Q: What does r²SCAN give for seligmannite (PbCuAsS3)?
A: The lattice constant a is 7.640 Å, the lattice constant b is 8.171 Å and the lattice constant c is 8.930 Å.
Experiment gives it a = 7.634, b = 8.076, c = 8.737 Å (diffraction, on the paper's own axes).

Q: What does GGA-PBEsol give for Ta2AlC MAX phase?
A: The volume is 14 Å³ per atom.

Q: What does rVV10 give for cubic SrF2 (Fm-3m)?
A: The bulk modulus is 73 GPa.
Experiment gives SrF2 (Fm-3m) a bulk modulus of 71.4 GPa (adiabatic).

Q: What does GGA-PBE give for B20 FeGe (P213)?
A: The volume is 13 Å³ per atom.
Experimentally, FeGe (P213) has a volume of 12.89 Å³/atom (diffraction).